{"compound": "chalcopyrite CuInSe2", "space_group": "I-42d", "system": "-1% uniaxial strain along [001]", "experiment": "unstrained CuInSe2 (I-42d): volume = 24.26 Å³/atom (diffraction)", "method": "PBE+D3(BJ)", "volume per atom [Å³/atom]": 24.7}
{"compound": "RuIr₂Co", "space_group": "C2/m, no. 12", "system": "-1.6% (001) biaxial strain", "method": "MACE-MPA-0 (machine-learned potential)", "volume per atom [Å³/atom]": 13.3}
{"compound": "PtCo2NiSi8", "space_group": "C2/m", "method": "GFN1-xTB (tight binding)", "volume per atom [Å³/atom]": 14.9}
{"compound": "cubic BTO", "space_group": "Pm-3m, no. 221", "system": "P = 3 GPa", "experiment": "BaTiO3 (Pm-3m) at ambient pressure: volume = 12.86 Å³/atom (diffraction)", "method": "PBE", "volume per atom [Å³/atom]": 12.9}
{"compound": "HfMoO₅", "space_group": "C2/m, no. 12", "system": "[100] axis strained uniaxially by -2.4%", "method": "PET-OMat-S (machine-learned potential)", "volume per atom [Å³/atom]": 14.5}
{"compound": "In₃Al₂GaSb₃As₃", "space_group": "Cm, no. 8", "method": "PBEsol", "volume per atom [Å³/atom]": 28.6}
{"compound": "ordered Ga₀.₅Al₀.₅Sb", "space_group": "R3m, no. 160", "method": "AM05", "volume per atom [Å³/atom]": 29.4}
{"compound": "BiInGa₂O₆", "space_group": "R3, no. 146", "method": "PBE", "volume per atom [Å³/atom]": 12.4}
{"compound": "indium(III) oxide (In₂O₃)", "space_group": "R3m, no. 160", "experiment": "In2O3 (R-3c): volume = 12.61 Å³/atom (diffraction)", "method": "r2SCAN+SOC", "volume per atom [Å³/atom]": 13.4}
{"compound": "GaAl₅As₆", "space_group": "Cm, no. 8", "system": "[100] axis strained uniaxially by -2%", "method": "PBE", "volume per atom [Å³/atom]": 23.4}
{"compound": "C15 ThMg₂", "experiment": "volume = 26.23 Å³/atom (diffraction)", "method": "r2SCAN", "volume per atom [Å³/atom]": 26.1}
{"compound": "quartz (silica)", "space_group": "P3₂21, no. 154", "system": "[0001] axis strained uniaxially by +1%", "experiment": "unstrained SiO2 (P3121): volume = 12.58 Å³/atom (diffraction)", "method": "Vashishta (force field)", "volume per atom [Å³/atom]": 12.6}
{"compound": "Nb₃W₃PtAl", "space_group": "R3, no. 146", "method": "r2SCAN", "volume per atom [Å³/atom]": 16.4}
{"compound": "Cd₂AsCl", "space_group": "P3m1, no. 156", "method": "PBE", "volume per atom [Å³/atom]": 31.2}
{"compound": "dhcp Al", "space_group": "P63/mmc", "experiment": "Al (Fm-3m): volume = 16.41 Å³/atom (diffraction)", "method": "EAM (force field)", "volume per atom [Å³/atom]": 16.6}
{"compound": "Zn₃S₂Te", "space_group": "P3m1, no. 156", "method": "Stillinger-Weber (force field)", "volume per atom [Å³/atom]": 22.9}
{"compound": "ordered Ga₀.₂₅Sc₀.₇₅N", "space_group": "P-6m2, no. 187", "method": "PET-MAD-S 1.6+D3(BJ) (machine-learned potential)", "volume per atom [Å³/atom]": 12.6}
{"compound": "ZrTi3N4", "space_group": "Cmmm", "system": "+1.6% biaxial strain in the (001) plane", "method": "PBE", "volume per atom [Å³/atom]": 10.5}
{"compound": "sodium calcium orthosilicate (Na₂CaSiO₄)", "space_group": "I-42m, no. 121", "experiment": "Na2CaSiO4 (P213): volume = 13.08 Å³/atom (diffraction)", "method": "r2SCAN", "volume per atom [Å³/atom]": 12.5}
{"compound": "hexagonal diamond Si", "space_group": "P63/mmc", "experiment": "Si (Fd-3m): volume = 20.02 Å³/atom (298 K, diffraction)", "method": "LDA", "volume per atom [Å³/atom]": 19.6}
{"compound": "GdCr₂Ge₂", "space_group": "I4/mmm, no. 139", "method": "PET-OMat-S (machine-learned potential)", "volume per atom [Å³/atom]": 17.1}
{"compound": "PdNiAs", "space_group": "P-62m, no. 189", "system": "[11-20] axis strained uniaxially by +1.2%", "method": "PET-MAD-S 1.6 (machine-learned potential)", "volume per atom [Å³/atom]": 13.9}
{"compound": "In3Te2S", "space_group": "P-3m1", "system": "-0.75% biaxial strain in the (0001) plane", "method": "PBE", "volume per atom [Å³/atom]": 28.2}
{"compound": "chalcopyrite CuInS2", "space_group": "I-42d", "experiment": "volume = 21.20 Å³/atom (diffraction)", "method": "WC", "volume per atom [Å³/atom]": 21.2}